Calculated properties

Within CCSD(T)//ωB97X-D3(BJ), the gas-phase bond fission of BiBr₂ yielding BiBr + Br (remark: not checked against measurements) is found to have a bond dissociation energy at 0 K of 2.15 eV.
Within harmonic transition-state theory on optB88-vdW//rev-vdW-DF2, the reaction tmeda* → CH3N(CH2)CH2CH2N(CH3)CH3* + H* on Ni/Si-terminated NiSi(111) (tmeda: tetramethylethylenediamine) (remark: the same calculation in rev-vdW-DF2 missed its lab check on barriers) is found to have a log10 of the forward rate constant in s⁻¹ (200 °C) of 0.2, a log10 of the forward rate constant in s⁻¹ (300 °C) of 2.6, a log10 of the forward rate constant in s⁻¹ (400 °C) of 4.4, a log10 of the backward rate constant in s⁻¹ (300 °C, per site at unit coverages) of -0.8 and a log10 of the reaction probability per collision from the gas (300 °C) of -2.0.
Within DD-r2SCAN, the point defect Co(Al) in sapphire (Al₂O₃) (global-minimum configuration found for each charge state) (remark: the supercell may bias an open shell's anisotropy; not checked against measurements) is found to have a lowest principal value of the elastic dipole (positive if it expands the crystal) (charge -1, Fermi level at the valence band top) of 3.3 eV, a middle principal value of the elastic dipole (positive if it expands the crystal) (charge -1, Fermi level at the valence band top) of 13.7 eV and a highest principal value of the elastic dipole (positive if it expands the crystal) (charge -1, Fermi level at the valence band top) of 13.7 eV.
Within CCSD(T)//ωB97X-D3(BJ), the gas-phase ion-pair formation e⁻ + SnHEt2 → SnHEt⁻ + C2H5⁺ + e⁻ (remark: not checked against measurements) is found to have a thermochemical threshold energy at 0 K of 8.64 eV.
Within a collision-limit estimate on ωB97M-V//PBE0-D3(BJ), the gas-phase reaction Si(SiMe3)F3 → SiF3 + SiMe3 (remark: not checked against measurements) is found to have a log10 of an upper bound on the high-pressure rate constant in s⁻¹ (200 °C) of -21.7, a log10 of an upper bound on the high-pressure rate constant in s⁻¹ (300 °C) of -14.6 and a log10 of an upper bound on the high-pressure rate constant in s⁻¹ (400 °C) of -9.6.
wurtzite AlN with Ca on 4.17% of the cation sites and Zr on 4.17% of the cation sites (stress-free, one quasi-random Al44Ca2Zr2N48 cell) was studied in r2SCAN+rVV10, where its effective coordination number of Al equals 4.0, its mean bond length of Al equals 1.896 Å, its effective coordination number of Ca equals 4.0, its mean bond length of Ca equals 2.232 Å, its effective coordination number of Zr equals 4.0 and its mean bond length of Zr equals 2.055 Å.
An O atom (bonded to 2 Ga and 1 Zn; 3.26 Å from the defect) (the lower in shift of 2 such) at an O vacancy (charge +2; the missing O was bonded to 3 Ga; nearest metals Ga at 2.4 Å, Ga at 2.5 Å, Ga at 2.6 Å, Ga at 2.8 Å and Zn at 3.0 Å) in amorphous Ga-Zn-O with Ga:Zn = 2:1 was studied in DFT (r2SCAN) (remark: not checked against measurements; a learned potential made the glass; includes a lasting rearrangement of the glass; without the cell's charged background, about 0.2 eV higher per unit of positive charge; with the core hole its sign may differ), where its initial-state O 1s binding-energy shift (relative to its element's mean in the defect-free film) equals -0.67 eV and its initial-state O 1s binding-energy shift (relative to the same atom without the defect) equals -0.27 eV.
Sr₄Ti₃O₁₀ in the Ruddlesden-Popper structure ((001) film at 0% biaxial strain, space group Cmce, the ideal Ruddlesden-Popper cell's axes a ≤ b, single domain at 0 K and fixed strain) was studied in r2SCAN+rVV10 with PBEsol's Born charges and ε∞ (remark: this method missed its lab check; its symmetry isn't settled), where its lowest principal static permittivity equals 37.8, its middle principal static permittivity equals 253 and its highest principal static permittivity equals 266.
the gas-phase reaction Si3H8 + NH3 → SiH2(SiH3)(NH2) + SiH4 was studied in r2SCAN-D4//PBE0-D3(BJ) (remark: not checked against measurements; the barrier from the reactants' complex may be much higher), where its activation enthalpy at 298 K (one step, from separated reactants) equals 143.2 kJ/mol.
An N atom (in C8H24N4Ta; bonded to 2 C and Ta; N-C 1.44 to 1.46 Å, N-Ta 2.04 Å) of reacted Ta(NMe2)5 (split into C8H24N4Ta (on Rh) and C2H6N (on Rh)) on pristine Rh(111) (areal coverage of 1.01 per square nanometer) was studied in r2SCAN ΔSCF on r2SCAN+rVV10 geometries (remark: its lab check passed, but had no case like this; other products may be lower), where its core-level N 1s binding energy (from the Fermi level, calibrated to one measured line) equals 397.93 eV.
Within r2SCAN-D4/SMD//B3LYP-D4, aqueous-phase scission of the silicon–oxygen bond in Si(OH)F₂-OSiH₃ (a molecular model for SiO₂) by the HF₂⁻ ion (1 M etchant, 4 more waters treated explicitly, associative channel) (remark: this method missed its lab check) is found to have a Gibbs energy of the reactant complex relative to the separated reactants (25 °C) of 9.8 kJ/mol, a Gibbs energy of the first transition state relative to the separated reactants (Si-F forms and 2 H transfers, 25 °C) of 14.0 kJ/mol, a Gibbs energy of the first intermediate relative to the separated reactants (adduct, 25 °C) of -11.7 kJ/mol, a Gibbs energy of the second transition state relative to the separated reactants (Si-F forms and H transfer, 25 °C) of 15.4 kJ/mol, a Gibbs energy of the second intermediate relative to the separated reactants (adduct, 25 °C) of -3.2 kJ/mol and a Gibbs energy of the third intermediate relative to the separated reactants (adduct, 25 °C) of -7.3 kJ/mol.
The reaction C4H4N* + H2 → pyrrole + H* at a full inhibitor layer of pyrrole (bound by pyrrole → C4H4N* + ½ H2; 4.0 per nm²) on bare Cu(111) surface (1.48 nm² supercell, gas pressure 10 Pa) was studied in transition-state theory on rev-vdW-DF2//r2SCAN+rVV10 (remark: r2SCAN+rVV10 missed its lab check on layers' densities and losses), where its Arrhenius activation energy of the reaction from the adsorbed state (250 °C) equals 0.82 eV, its log10 of the rate constant of the reaction from the adsorbed state in s⁻¹ (250 °C) equals 1.8, its log10 of the reverse rate constant in s⁻¹ (250 °C) equals 0.6, its Arrhenius activation energy of desorption of the gaseous product (250 °C) equals 0.72 eV, its log10 of the rate constant of desorption of the gaseous product in s⁻¹ (250 °C) equals 10.2 and its log10 of the reaction probability per collision (250 °C) equals -10.4.
An In atom (bonded to 5 O; to 6 O without the defect; 2.28 Å from the defect) at an O vacancy (charge +2; the missing O was bonded to 3 In; nearest metals In at 2.3 Å, In at 2.3 Å, In at 2.5 Å, In at 3.1 Å and In at 3.2 Å) in amorphous mixed oxide of indium, gallium and zinc in the atomic proportions 10:1:1 was studied in LAK on r2SCAN geometries (remark: such values missed their lab check, which had only other elements; a learned potential made the glass), where its quadrupole coupling C_Q of ¹¹⁵In equals 357 MHz.
The point defect Cd(Ge) in diamond-cubic Ge (space group Fd3̄m) (1×10²⁰ cm⁻³ of defects in the -2 charge state, neglecting phonon-carrier scattering) was studied in r2SCAN + T-matrix and Boltzmann transport (remark: this method missed its lab check on dopants that give free carriers), where its lattice thermal conductivity at 300 K (with only the defect's mass change) equals 54.7 W/(m K) and its lattice thermal conductivity at 300 K (with only the defect's force-constant change) equals 39.2 W/(m K).
a single magnesium atom substituted into the iridium lattice 1.8 Å beneath the (100) face was studied in rev-vdW-DF2 (remark: this method missed its lab check on pure metals; the real surface reconstructs, unlike this one), where its substitution energy (Mg taken from solid Mg, Ir returned to solid Ir) equals -0.63 eV and its segregation energy (from the like site 3.8 Å deep, negative if this site is favored) equals -0.08 eV.
Within LAK, MnP-type ZrTe (space group Pnma) (r2SCAN structure, axes b < c < a) is found to have a product ρλ of resistivity and mean free path (constant mean free path, along a) of 40.8 ×10⁻¹⁶ Ω m², a product ρλ of resistivity and mean free path (constant mean free path, along b) of 34.3 ×10⁻¹⁶ Ω m², a product ρλ of resistivity and mean free path (constant mean free path, along c) of 60.7 ×10⁻¹⁶ Ω m² and a product ρλ of resistivity and mean free path (constant mean free path, from the conductivity's mean over directions) of 42.7 ×10⁻¹⁶ Ω m².
Within scalar-relativistic r2SCAN, an isolated pair of neutral He and Y atoms (lowest electronic state found, spin-unrestricted) is found to have an expectation value of S² (0.7 Å apart) of 3.76, an expectation value of S² (0.8 Å apart) of 3.75, an expectation value of S² (0.9 Å apart) of 3.75, an expectation value of S² (1 Å apart) of 0.90, an expectation value of S² (1.1 Å apart) of 0.96 and an expectation value of S² (1.2 Å apart) of 1.02.
Within DFT-PBEsol, the P21/c monoclinic phase of ZrO₂ with Ge dopants occupying 6.25% of cation sites (film constrained in plane to the (001) net of the polar phase, biaxially strained by 0%, own lowest-energy orientation, alloy modeled by one Zr₃₀Ge₂O₆₄ SQS) (remark: not checked against measurements) is found to have a mean static permittivity (at fixed strain) of 21.1, a static permittivity normal to the film (at fixed strain, with its long axis along the film's normal and its twofold axis in the film's plane) of 17.6, a mean optical permittivity of 5.32, a lowest principal static permittivity (at fixed strain) of 17.5, a middle principal static permittivity (at fixed strain) of 22.7 and a highest principal static permittivity (at fixed strain) of 23.1.
Within HSE06 on r2SCAN geometries, an O atom (of a hydroxyl; neighbours In at 2.12 Å (which has 6 O), In at 2.23 Å (5 O), In at 2.58 Å (5 O); H at 0.978 Å; 0.98 Å from the defect) at interstitial H (charge -1; as a hydroxyl; nearest metals Ga at 2.4 Å, In at 2.6 Å, In at 2.7 Å, Ga at 2.7 Å and Ga at 2.9 Å) in amorphous InGaZnO4 of low density (5.53 g/cm³) (remark: such values missed their lab check; a learned potential made the glass; metals trap two of the electrons, and in HSE06 such forms are almost never as stable as charge +1; the sign means little, as η is near 1) is found to have a quadrupole coupling C_Q of ¹⁷O of -4.96 MHz and a field-gradient asymmetry η of 0.98.
Within RPBE, C trapped at a vacancy in Ni (space group Fm-3m) (ferromagnetic) (remark: not checked against measurements) is found to have a log10 of the vacancies per host atom needed to trap half of the C (100 °C) of -2.6, a log10 of the vacancies per host atom needed to trap half of the C (400 °C) of -1.8 and a log10 of the vacancies per host atom needed to trap half of the C (800 °C) of -1.5.
Within hybrid DFT (HSE06), Ruᵢ migration in Si₂N₂O (space group Cmc2₁) (path: the lowest for long-range travel along one line, charge +1) (remark: not checked against measurements) is found to have a migration barrier of 0.59 eV.
Au2ScAl (space group Fm-3m) was studied in DFT (r2SCAN) (remark: the lattice has imaginary phonons at 295 K in one or more functionals), where its lattice constant a equals 6.5493 Å. When it is measured, a = 6.53 Å.
Within HSE06 on r2SCAN geometries, an O atom (bonded to 4 In at 2.12 to 2.32 Å) in amorphous In₂O₃ (quenched structure 2, no defects) (remark: such values missed their lab check; a learned potential made the glass) is found to have a quadrupole coupling C_Q of ¹⁷O of -1.61 MHz.
the CF₄ adsorption complex on OH-covered amorphous HfO₂, with 6.7 OH groups/nm² (molecular adsorbate, areal density 0.84 nm⁻²) was studied in RPBE-D3//r2SCAN+rVV10 (remark: not checked against measurements; one small patch, and a learned potential made the glass), where its adsorption energy (negative if bound) equals -0.17 eV.